Computed values

| compound | symmetry | system | theory | volume per atom [Å³/atom] | experimental value |
|---|---|---|---|---|---|
| ordered Sn0.75Ge0.25O | C2/m, no. 12 | under 1.5 GPa | rev-vdW-DF2 | 16.6 | - |
| Ti2CN | R-3m, no. 166 | ε_biax = -3% in the (0001) plane | DFT (PBE) | 9.5 | - |
| B2 TiZn | Pm-3m | - | PET-OMAD-S (machine-learned potential) | 14.9 | - |
| Li2NbSbO6 | R3, no. 146 | - | SevenNet-l3i5 (machine-learned potential) | 11.8 | - |
| ReSSe | R3m, no. 160 | - | optB88-vdW | 19.4 | - |
| Ge2Si | P3m1, no. 156 | - | MACE-MPA-0 (machine-learned potential) | 22.5 | - |
| cubic K3Sb | - | - | PET-MAD-S 1.6 (machine-learned potential) | 37.4 | volume = 38.29 Å³/atom (diffraction) |
| CoNiAl2 | Cmcm, no. 63 | ε_biax = +2% in the (001) plane | EAM (force field) | 13.6 | - |
| ordered AlP0.4As0.6 | R3m, no. 160 | - | GFN1-xTB (tight binding) | 21.5 | - |
| TiNbO4 | Cmmm, no. 65 | - | DFT (PBEsol) | 11.0 | - |
| RbCl | Pm-3m | +1.2% uniaxial strain along [110] | RPBE | 35.1 | unstrained RbCl (Fm-3m): volume = 35.63 Å³/atom (diffraction) |
| In2PI | P3m1, no. 156 | ε_biax = -0.8% in the (0001) plane | PBE+D3(BJ) | 28.4 | - |
| Nb2InC MAX phase | P63/mmc | +1.5% biaxial strain in the (11-20) plane | r2SCAN meta-GGA | 16.2 | - |
| Fe3Pt2Co3 | P-4m2, no. 115 | ε_biax = -0.5% in the (001) plane | EAM (force field) | 11.9 | - |
| NbMoN2 | Imm2, no. 44 | - | r2SCAN meta-GGA | 10.5 | - |
| I-AuBr | - | - | MACE-MPA-0+D3(BJ) (machine-learned potential) | 28.6 | volume = 27.85 Å³/atom (diffraction) |
| Ti5CN4 | C2/m, no. 12 | - | PET-OMat-S (machine-learned potential) | 9.7 | - |
| ordered Pd2Ge0.5Si0.5 | P-6, no. 174 | ε_biax = -1% in the (0001) plane | PET-OMAD-S (machine-learned potential) | 14.3 | - |
| KLaMoO4 | I4mm, no. 107 | - | MACE-MPA-0 (machine-learned potential) | 14.8 | - |
| Li2CoSnS4 | Fmm2, no. 42 | - | DFT (PBEsol) | 20.4 | Li2CoSnS4 (Pc): volume = 21.15 Å³/atom (296 K, diffraction) |
| Hf4Nb2CN5 | P-3m1, no. 164 | - | MACE-MPA-0 (machine-learned potential) | 11.5 | - |
| GaSb | - | ε_biax = +0.75% in the (110) plane | DFT (PBE) | 30.3 | - |
| Li2Ag | P6/mmm | - | PET-MAD-S 1.6 (machine-learned potential) | 15.9 | - |
| ordered Cd0.5Zn0.5S | P3m1, no. 156 | - | Stillinger-Weber (force field) | 22.2 | - |
| Sn3Zn5Se7Te | Pm, no. 6 | - | rev-vdW-DF2 | 27.6 | - |
| KTiS2 | R-3m, no. 166 | ε_biax = +3% in the (11-20) plane | DFT (PBE) | 22.1 | - |
| B4As3Sb | Cm, no. 8 | ε_biax = -2% in the (001) plane | GFN1-xTB (tight binding) | 13.4 | - |
| RhCuAl2 | P4mm, no. 99 | - | PET-OMat-S (machine-learned potential) | 14.0 | - |
| CdPbSe2 | P4mm, no. 99 | - | rVV10 | 28.9 | - |
| monoclinic ZnWO4 | - | - | DFT (PBE) | 11.4 | volume = 11.07 Å³/atom (293 K, diffraction) |
| MnAs2O6 | P-31m, no. 162 | uniaxial strain ∥ [11-20]: -2.4% | DFT (PBE) | 10.8 | - |
| MgScGaO4 | R3m, no. 160 | - | r2SCAN meta-GGA | 11.3 | - |